Calculated properties

Q: What does r²SCAN give for CoTi in Pm-3m?
A: The volume per atom is 13.3 A^3/atom.

When unstrained MoN (P63mc) is measured, the volume is 10.01 Å³/atom (diffraction).
Task: estimate the GGA-PBEsol result for δ3-MoN (+0.75% biaxial strain in the (0001) plane).
Answer: volume per atom 9.9 A^3/atom

Q: What does PET-OMat-S (machine-learned potential) give for PbAl2SnO6 in P4/mmm?
A: The volume per atom is 10.8 A^3/atom.

Q: What does r²SCAN+D4 give for Li2BaSi4 in Ima2?
A: The volume per atom is 23.2 A^3/atom.

Task: estimate the PBE+D3(BJ) result for Ga4TeSe3 in P3m1 (-3% biaxial strain in the (0001) plane).
Answer: volume per atom 24.7 A^3/atom

Q: What does SevenNet-l3i5 (machine-learned potential) give for In2GaPAs2 in Cm (-1% biaxial strain in the (001) plane)?
A: The volume per atom is 26.2 A^3/atom.

Q: What does revPBE give for Ti3Mo3SiGe2 in P-62m?
A: The volume per atom is 15.8 A^3/atom.

Q: What does MACE-MPA-0 (machine-learned potential) give for SrFe2ZrO6 in P4/mmm?
A: The volume per atom is 11.6 A^3/atom.

Q: What does GFN1-xTB (tight binding) give for ordered ZrS0.5Se1.5 in P3m1 (remark: doubtful: it relaxed to a cell whose proportions differ from the given one's by over 8%)?
A: The volume per atom is 23.7 A^3/atom.

Q: What does CHGNet 0.3.0 (machine-learned potential) give for ordered K0.5Li0.5O4I in R-3m (at 7.5 GPa)?
A: The volume per atom is 13.9 A^3/atom.

Measurements on W (Im-3m) find a volume of 15.85 Å³/atom (diffraction).
Q: What does GGA-PBE give for W in Im-3m?
A: The volume per atom is 16.0 A^3/atom.

Q: What does PET-OMat-S (machine-learned potential) give for CsKAgInCl6 in P42/mmc?
A: The volume per atom is 30.1 A^3/atom.

Experimentally, InAs (F-43m) has a volume of 27.79 Å³/atom (diffraction).
Q: What does revPBE give for 2H-InAs?
A: The volume per atom is 30.6 A^3/atom.

Q: What does PET-OMat-S (machine-learned potential) give for ordered BiIn0.5Ga0.5O3 in P-6m2 (at 3 GPa)?
A: The volume per atom is 14.5 A^3/atom.

In the lab, unstrained TiFeH2 (P2/m) shows a volume of 7.78 Å³/atom (diffraction).
Q: What does GGA-PBE give for TiFeH2 in Cmmm (-1.6% biaxial strain in the (001) plane)?
A: The volume per atom is 7.3 A^3/atom.

Q: What does MACE-MPA-0 (machine-learned potential) give for PdNiGe in P6_3/mmc?
A: The volume per atom is 13.8 A^3/atom.

Task: estimate the BLYP result for Ba2TiSnO6 in Pmm2.
Answer: volume per atom 14.6 A^3/atom

Task: estimate the GGA-PBEsol result for CdGeAs4P2 in P-6m2 (at 3 GPa).
Answer: volume per atom 18.1 A^3/atom

Q: What does PET-OMat-S (machine-learned potential) give for CrMoN2 in P-3m1 (+2.4% biaxial strain in the (0001) plane)?
A: The volume per atom is 9.5 A^3/atom.

Task: estimate the DFT-LDA result for CoPd in Pm-3m.
Answer: volume per atom 12.5 A^3/atom

Task: estimate the PBE+U result for K2Y2V3O10 in I4/mmm.
Answer: volume per atom 12.8 A^3/atom

In the lab, unstrained In6Se7 (P21) shows a volume of 25.55 Å³/atom (diffraction).
Task: estimate the GGA-PBEsol result for In6Se7 in P2_1/m (+2.4% biaxial strain in the (001) plane).
Answer: volume per atom 25.9 A^3/atom

Task: estimate the PET-OMat-S (machine-learned potential) result for Ge2NPO in Cc.
Answer: volume per atom 17.1 A^3/atom

Task: estimate the GGA-PBEsol result for Zn2SSe in R3m.
Answer: volume per atom 20.8 A^3/atom